Calculated properties

NaScAg2Cl6 (R3, no. 146) / PBEsol / B_0 34 GPa
hcp strontium (P63/mmc, no. 194) / PBEsol / B_0 12 GPa; vs measured: Sr (fcc, Fm-3m): bulk modulus 12 GPa
VGe2 (I4/mmm) / PET-OMAD-S (machine-learned potential) / B_0 139 GPa
Cd3Al2Te6 (R3, no. 146) / MACE-MPA-0 (machine-learned potential) / B_0 24 GPa
Nb4AlSiC2 (P-6m2, no. 187) / PBEsol / B_0 198 GPa
zinc blende gallium nitride (F-43m, no. 216), at 12 GPa / PET-OMAD-S (machine-learned potential) / B_0 233 GPa; vs measured: GaN (hexagonal, P63mc) at ambient pressure: bulk modulus 188 GPa
BaPbCu4O6 (C2/m) / HSE06 / B_0 99 GPa
CdHg2ZnS4 (P3m1, no. 156) / PBEsol / B_0 63 GPa
Ti4GaGe (P-6m2, no. 187) / PBEsol / B_0 138 GPa
Ga2Al2BN5 (Imm2, no. 44) / PBEsol / B_0 218 GPa
VMnF6 (R-3) / PET-OMat-S (machine-learned potential) (remark: not the ground state) / B_0 12 GPa
ZrPtZn2 (Cmcm, no. 63) / PBEsol / B_0 142 GPa
AlAsO4 (F-43m) / PET-MAD-S 1.6 (machine-learned potential) / B_0 115 GPa; vs measured: AlAsO4 (low-quartz type, P3121): bulk modulus 36 GPa (single crystal, single-crystal X-ray diffraction in diamond-anvil cell)
ZrWV4 (F-43m) / PBEsol / B_0 198 GPa
ScMoC2 (P63/mmc) / PET-MAD-S 1.6 (machine-learned potential) / B_0 245 GPa
Cu2Hg2In2TeS5 (P1, no. 1) / MACE-MPA-0 (machine-learned potential) / B_0 51 GPa
Mo3Ni2 (C2/m, no. 12) / r2SCAN / B_0 259 GPa
HfTiZn (P4/nmm, no. 129) / HSE06 / B_0 114 GPa
Sr6SeTe5 (C2/m, no. 12) / PET-OMAD-S (machine-learned potential) / B_0 35 GPa
LaAlSe2 (P21, no. 4) / PET-MAD-S 1.6 (machine-learned potential) / B_0 56 GPa
cubic boron arsenide / AFQMC / B_0 147 GPa; vs measured: bulk modulus 148 GPa (zinc blende)
ScInAl2O6 (P-3m1, no. 164) / PBEsol / B_0 201 GPa
TiCoAl2 (P4/mmm, no. 123) / PET-OMat-S (machine-learned potential) / B_0 131 GPa
Ag2HgO4 (I41/a, no. 88) / PBEsol / B_0 109 GPa